Computed values

PBE gives Sn₂Pb₂SeSTe₂ [Pm] (1 + 1 superlattice) a computed band gap of 0.27 eV.
PET-OMAD-S (machine-learned potential) predicts that face-centered cubic Ti has a volume of 16.7 Å³/atom. In experiments on Ti (P63/mmc), the volume is 17.66 Å³/atom (diffraction).
PBEsol gives NbTa₂N₃ [P-6] a volume of 11.2 Å³/atom.
LDA gives AlSc₂InO₆ [R3] a volume of 10.8 Å³/atom.
PBEsol predicts that Zr2SiGeO8 [I-4] has a formation energy of -2.95 eV/atom.
PBE+rVV10L gives a two-dimensional crystal of GaInSSe (two layers, parallel, Se over a hollow) (remark: doubtful) an electron affinity of 4.97 eV.
PET-OMat-S (machine-learned potential) predicts that HfTaZr2Nb2N6 [P3m1] (2 + 2 superlattice) has a formation energy of -1.38 eV/atom.
HSE06+D3(BJ) gives a sheet of SnS2 (two layers, parallel, S over a deeper S) an ionization potential of 7.31 eV.